DFT (LDA) run on Pd₄AuAgSn₄ (space group Pm) finished: a-axis length = 5.544 angstrom, b = 4.422 angstrom, unit-cell edge length c = 7.573 angstrom, calculated density = 10.78 g/cm³, mean NN distance = 2.659 angstrom, interaxial angle β in the conventional cell = 90.44 degrees
DFT (LDA) run on HfZrO₄ (space group Pmmn), biaxially strained by -0.8% in the (001) plane finished: a-axis length = 3.516 angstrom, b = 3.516 angstrom, unit-cell edge length c = 10.23 angstrom, calculated density = 8.764 g/cm³, mean NN distance = 2.055 angstrom, shortest bond length from Hf to its first coordination sphere = 2.049 angstrom
DFT-PBEsol run on NdNaOS (space group P4/nmm) finished: a-axis length = 3.989 angstrom, unit-cell edge length c = 9.145 angstrom, calculated density = 4.913 g/cm³, mean NN distance = 2.504 angstrom
DFT-PBEsol run on WMo (space group Cmme), biaxially strained by +1.5% in the (001) plane finished: a-axis length = 3.185 angstrom, b = 4.510 angstrom, unit-cell edge length c = 8.767 angstrom, calculated density = 14.76 g/cm³, mean NN distance = 2.703 angstrom, shortest bond length from W to its first coordination sphere = 2.709 angstrom
DFT-PBEsol run on LaMnAu₂ (space group P4/mmm) finished: a-axis length = 3.331 angstrom, unit-cell edge length c = 7.216 angstrom, calculated density = 12.19 g/cm³, mean NN distance = 2.870 angstrom
DFT-PBE run on t-Te finished: a-axis length = 4.489 angstrom, unit-cell edge length c = 5.949 angstrom, calculated density = 6.121 g/cm³, mean NN distance = 2.885 angstrom; vs expt.: a = 4.45 Å (A8, 293 K), density = 6.25 g/cm³ (metallic, 293 K)
DFT-PBEsol run on SrCd₂As₂ (space group P-3m1), biaxially strained by -2.4% in the (0001) plane finished: a-axis length = 4.335 angstrom, unit-cell edge length c = 7.464 angstrom, calculated density = 6.320 g/cm³, mean NN distance = 2.756 angstrom, shortest bond length from As to its first coordination sphere = 2.666 angstrom, distance from As to its farthest first-shell neighbor = 3.115 angstrom; vs expt.: unstrained SrCd2As2 (P-3m1): a = 4.46, c = 7.42 Å
DFT-PBE run on Na2PbGeS4 (space group C2/m) finished: a-axis length = 13.52 angstrom, b = 3.830 angstrom, unit-cell edge length c = 7.070 angstrom, calculated density = 4.199 g/cm³, mean NN distance = 2.620 angstrom, interaxial angle β in the conventional cell = 101.3 degrees